NiRu2Nb (space group P4/mmm) / SCAN / density of states within about 0.2 eV of the Fermi level: 0.792 states/eV per atom / mean Fermi velocity: 4.391 10⁵ m/s
AsS2 (space group P-3m1) / HSE06+D3(BJ) / density of states within about 0.2 eV of the Fermi level: 0.303 states/eV per atom / mean Fermi velocity: 7.076 10⁵ m/s
PtTiSe4 (space group P-3m1) / BEEF-vdW / density of states within about 0.4 eV of the Fermi level: 0.335 states/eV per atom
Ga3Cu12Ir (space group P4/mmm), lattice fixed to that of IrNi12Ga3 / DFT (PBEsol) / mean distance to the nearest neighbour: 2.483 Å / mean distance from the Cu site to its 12 nearest neighbours: 2.508 Å
Au4CuBi4 (space group I-42m) / MACE-MPA-0 (machine-learned potential) / bulk modulus: 68 GPa
BaMg2LaFe (space group Imma), Imma order / DFT (PBEsol) / volume: 27.1 Å³/atom
MnNaKCl6 (space group C2), ↑↑↓ / PBEsol+U / largest spin moment on one atom: 3.386 μB
BeK2F4 (space group I-42m) / DFT (PBEsol) / volume: 18.0 Å³/atom [lab value: BeK2F4 (Pnma): volume = 14.41 Å³/atom (diffraction)]
Zn2Si2P3Sb (space group C2) / r²SCAN+D3(BJ)+SOC (remark: doubtful: it includes the strain energy of another functional's geometry) / formation energy: -0.25 eV/atom
Al4Fe5Cr (space group P4/mmm) / MACE-MPA-0 (machine-learned potential) / lowest optical phonon at the zone centre (negative if imaginary): 98.38 cm⁻¹
Ir4Fe (space group C2/m) / DFT (PBEsol) / shortest distance from Fe to its first shell of neighbours: 2.661 Å / longest distance from Fe to its first shell of neighbours: 2.674 Å
AlGaIn5P7 (space group R3m), (0001) in-plane biaxial strain of -1.2% / PET-OMat-S (machine-learned potential) / volume: 24.3 Å³/atom
AlCu2Rh2Ti3 (space group Pmm2) / r2SCAN meta-GGA (remark: doubtful: it includes the strain energy of another functional's geometry) / formation energy: -0.41 eV/atom
SnCo2 (space group P63/mmc) / r2SCAN meta-GGA / formation energy: 0.28 eV/atom
WSn2S5Se (space group P3m1) / HSEsol / calculated band gap: 0.00 eV
Bi2SO5 (space group P1) / SevenNet-l3i5 (machine-learned potential) / lowest optical phonon at the zone centre (negative if imaginary): 60.19 cm⁻¹
gamma-TeO2, uniaxially strained by +2% along [001] / mBJ / electron effective mass: 0.84 m_e
Na2CsP (space group R3m) / vdW-DF3-opt1 (remark: doubtful: it includes the strain energy of another functional's geometry) / formation energy: -0.32 eV/atom
Co2V2Y (space group I4/mmm) / MACE-MPA-0 (machine-learned potential) (remark: doubtful: it relaxed to a cell whose proportions differ from the given one's by over 8%) / elastic constant C44: 41.02 GPa / Poisson's ratio (Hill average): 0.331 / longitudinal speed of sound in a polycrystal: 4.297 km/s / transverse speed of sound in a polycrystal: 2.162 km/s / elastic Debye temperature: 288.1 K
W3VMn8 (space group P3m1), +2.4% biaxial strain in the (0001) plane / r2SCAN meta-GGA / calculated band gap: 0.00 eV
MgSrSi (space group Pnma), uniaxially strained by +1% along [100] / HSE06 hybrid DFT / lattice constant a: 7.881 Å / lattice constant b: 4.585 Å / lattice constant c: 8.439 Å / density: 3.050 g/cm³ / mean distance to the nearest neighbour: 2.939 Å / shortest distance from Mg to its first shell of neighbours: 2.781 Å
CsH (space group Pm-3m), (111) in-plane biaxial strain of +1% / r2SCAN meta-GGA / volume: 28.1 Å³/atom [lab value: unstrained CsH (Fm-3m): volume = 32.40 Å³/atom (diffraction)]
Ni2Pt2Pd3Fe3 (space group Pm) / optB88-vdW / calculated band gap: 0.00 eV
D022 NbPd3 (space group I4/mmm), at 4 GPa / mBEEF / volume: 14.7 Å³/atom [lab value: NbPd3 (I4/mmm) at ambient pressure: volume = 14.90 Å³/atom (diffraction)]
Ru2Rh2Co (space group R3m) / DFT (PBEsol) / lattice constant a: 2.645 Å / lattice constant c: 32.00 Å / density: 12.00 g/cm³ / mean distance to the nearest neighbour: 2.588 Å
InCuC4N4 (space group P-43m) / r2SCAN meta-GGA (remark: doubtful) / hole mass (harmonic mean over directions): 5.984 m_e
TiZrHf4N4O6 (space group Cm) / r2SCAN meta-GGA / onset of strong absorption (10 per μm): 2.944 eV / reflectance at 589 nm: 18.79 % / refractive index at 589 nm: 2.530 / extinction coefficient at 589 nm: 0.000 / refractive index at 193 nm: 2.479 / extinction coefficient at 193 nm: 1.087
SnMg2O4 (space group C2/m) / r2SCAN meta-GGA / onset of strong absorption (10 per μm): 4.632 eV / reflectance at 589 nm: 8.988 % / refractive index at 589 nm: 1.856 / extinction coefficient at 589 nm: 0.000 / refractive index at 193 nm: 2.034 / extinction coefficient at 193 nm: 0.401
Mn2Ag2AsS6 (space group C2/c) / WC (remark: doubtful: the cells may differ in a second way, such as a distortion that only some of them made, so their differences needn't come from the stated change) / largest spin moment on one atom: 2.373 μB
Ga2AgCuW4 (space group Pm), (001) in-plane biaxial strain of +1.5% / r2SCAN meta-GGA / volume: 15.7 Å³/atom
AlCuCo3Ti (space group Amm2) / r2SCAN meta-GGA / density: 7.118 g/cm³ / mean distance to the nearest neighbour: 2.477 Å / lattice constant a: 4.152 Å / lattice constant b: 4.145 Å / lattice constant c: 8.546 Å / mean distance from the Co site to its 14 nearest neighbours: 2.678 Å
hcp Mn (space group P63/mmc), P = 10 GPa, initial structure: hcp / WC (remark: doubtful) / mean Fermi velocity: 3.070 10⁵ m/s